Computed values

GW (G0W0@PBE) predicts that Ga5AlP6 [Cm] (+2% biaxial strain in the (001) plane) has a calculated min. direct gap of 2.051 eV.

In the lab, Cs2LiYCl6 (Fm-3m) shows a band gap of 7.5 eV (estimate from optical spectroscopy). HSE06@PBE predicts that elpasolite Cs2LiYCl6 [Fm-3m] has a calculated min. direct gap of 6.536 eV.

PBEsol gives a nanosheet of HfSSe (+1% in-plane biaxial strain) a calculated min. direct gap of 0.754 eV.

When unstrained ZnSnO3 (R-3) is measured, the band gap is 3.7 eV (powder, optical absorption). r2SCAN+rVV10 predicts that ZnSnO3 [C2/m] (+3% [001] uniaxial strain) has a calculated min. direct gap of 1.245 eV.

vdW-DF gives Ge2Sc2Te5 [Cm] a calculated min. direct gap of 1.236 eV.

Measurements on unstrained MgSnN2 (alloy, Fm-3m) find a band gap of 2.3 eV. PBE gives MgSnN2 [R3m] (constrained to the MgGeN2 lattice) a calculated min. direct gap of 0.223 eV.

Experimentally, SiO2 (P42/mnm) has an optical gap of 8.75 eV (single crystal, 290 K, optical absorption threshold). RPBE gives stishovite (SiO2) [P42/mnm] a calculated min. direct gap of 5.302 eV.

GW (G0W0@PBE) gives 1T-HfS2 (under biaxial strain of -1% in the (0001) plane) a calculated min. direct gap of 2.803 eV.

HSE06+D3(BJ)-ATM predicts that HgZn3S3Te [Cm] has a calculated min. direct gap of 0.947 eV.

As measured, In0.5Ga0.5N (alloy, wurtzite, P63mc) has a band gap of 1.75 eV (film, 295 K, optical absorption). GW (G0W0@PBEsol) gives InGaN2 [P-4m2] a calculated min. direct gap of 0.754 eV.

rev-vdW-DF2 gives Mo2S3Te [P3m1] (+1% uniaxial deformation along [11-20], cell otherwise fixed) (remark: doubtful: the gap is so narrow that the bands may be crossed or inverted) a calculated min. direct gap of 0.708 eV.

HSE06@PBE predicts that LiBeAs [P4/nmm] (under biaxial strain of +2.25% in the (110) plane, other dimensions fixed) has a calculated min. direct gap of 1.931 eV.

In the lab, SnO2 (P42/mnm) shows a band gap of 3.7 eV (n-type). PBE0 predicts that rutile SnO2 [P42/mnm] has a calculated min. direct gap of 3.740 eV.

HSE06 predicts that PbHgS2 [R-3m] has a calculated min. direct gap of 1.437 eV.

PBEsol predicts that Mg3ZnSe4 [C2/m] has a calculated min. direct gap of 1.083 eV.

B3LYP predicts that rock-salt MgS [Fm-3m] (+2% biaxial strain in the (001) plane, other dimensions held) has a calculated min. direct gap of 5.061 eV.

SCAN predicts that BaPbF6 [R-3m] has a calculated min. direct gap of 3.573 eV.

PBEsol gives Si3CO8 [C2] (under biaxial strain of +0.75% in the (001) plane) a calculated min. direct gap of 5.793 eV.

In experiments on unstrained Li2ZnSnSe4 (monoclinic, Pc), the band gap is 1.87 eV. HSE06 gives Li2ZnSnSe4 [I-4] (under biaxial strain of -1% in the (001) plane) a calculated min. direct gap of 2.446 eV.

HSE06 predicts that In3Cu5O4 [Pm] (at a pressure of 4.5 GPa) has a calculated min. direct gap of 0.272 eV.

r2SCAN gives a sheet of MoS2 (+1.5% uniaxial strain along a shortest lattice vector) a calculated min. direct gap of 1.716 eV.

PBEsol predicts that MgHgS2 [P-4m2] (constrained to the CdHgS2 lattice) has a calculated min. direct gap of 0.946 eV.

Experimentally, SrHfO3 (Pnma) has a band gap of 6.1 eV (film, spectroscopic ellipsometry). GW (G0W0@PBE) predicts that cubic SrHfO3 [Pm-3m] has a calculated min. direct gap of 5.858 eV.

HSE06@PBE gives InGaAl2Sb4 [P-4m2] (-1% [110] uniaxial strain) a calculated min. direct gap of 0.902 eV.